Within PBE+D3(BJ), La2Cl3I3 (Amm2) is found to have a bulk modulus of 26 GPa.
Within PET-OMat-S (machine-learned potential), B1 lead selenide is found to have a bulk modulus of 42 GPa. In the lab, PbSe (Fm-3m) shows a bulk modulus of 54.1 GPa.
Within MACE-MPA-0 (machine-learned potential), PtMoSi (F-43m) (on the lattice of MoNiSi) is found to have a bulk modulus of 391 GPa.
Ga2InNAs2 (P3m1) was studied in PBE, where its bulk modulus equals 64 GPa.
Within PET-OMat-S (machine-learned potential), Na2TaO3 (C2/m) is found to have a bulk modulus of 89 GPa.
Within PBE+D3(BJ), TiSSe (C2/m) (on the lattice of HfSSe) is found to have a bulk modulus of 12 GPa.
half-Heusler BiNiSc was studied in r2SCAN, where its bulk modulus equals 99 GPa.
LaLi3PAs (P3m1) was studied in PBE, where its bulk modulus equals 54 GPa.
Within PBE+D3(BJ), ReSSe (P63mc) is found to have a bulk modulus of 55 GPa.
Within PBE, AlGa2N3 (I-4m2) is found to have a bulk modulus of 179 GPa.
Ga2InP2As (P3m1) was studied in GFN1-xTB (tight binding), where its bulk modulus equals 66 GPa.
Within PBEsol, AlInP2 (P3m1) (on the lattice of GaAlP2) is found to have a bulk modulus of 121 GPa.
Within PBE, HgMgS2 (P-4m2) (on the lattice of CdHgS2) is found to have a bulk modulus of 40 GPa.
Ta4OsFe2Ir (R-3m) was studied in PET-OMat-S (machine-learned potential), where its bulk modulus equals 231 GPa.
Within LAK, cubic perovskite barium stannate is found to have a bulk modulus of 157 GPa. In the lab, it shows a bulk modulus of 145.87 GPa (cubic, ceramic, 298 K, about 95% dense, derived from measured E and G).
Within MACE-MPA-0 (machine-learned potential), PbSn2Si (P21/m) is found to have a bulk modulus of 35 GPa.
Within PBEsol, tellurium (P3121) is found to have a bulk modulus of 37 GPa. Measurements on it find a bulk modulus of 23 GPa (298 K).
YAgOS (Pmm2) was studied in SevenNet-0+D3(BJ) (machine-learned potential), where its bulk modulus equals 79 GPa.
Within PBE, CaTiO2S (P3m1) is found to have a bulk modulus of 112 GPa.
Within SevenNet-0 (machine-learned potential), In7Au4Sb (R3m) is found to have a bulk modulus of 47 GPa.
Within PBEsol, AlZr3 (Pm-3n) is found to have a bulk modulus of 106 GPa.
Within PET-OMat-S (machine-learned potential), Nb3TaN4 (C2) (C2 order with 44% unlike pairs) is found to have a bulk modulus of 325 GPa.
rock-salt titanium nitride was studied in PBEsol, where its bulk modulus equals 303 GPa. As measured, TiN (Fm-3m) has a bulk modulus of 318 GPa (rock-salt).
Y2AlN3 (I4/mmm) was studied in PBEsol, where its bulk modulus equals 166 GPa.